TaH6C2O2Br3 (P-1): theory against experiment

Volume. Measurements give 14.38 Å³/atom (100 K, diffraction). Calculations give 15.38 Å³/atom with HSE06+D3, 14.68 Å³/atom with r2SCAN+D3(BJ), 14.65 Å³/atom with rVV10, 14.84 Å³/atom with r2SCAN+D3(BJ)-ATM, 14.44 Å³/atom with r2SCAN+rVV10, 14.48 Å³/atom with HSE06+D3(BJ), 14.82 Å³/atom with r2SCAN+D3(BJ)-ATM+SOC and 15.77 Å³/atom with vdW-DF2.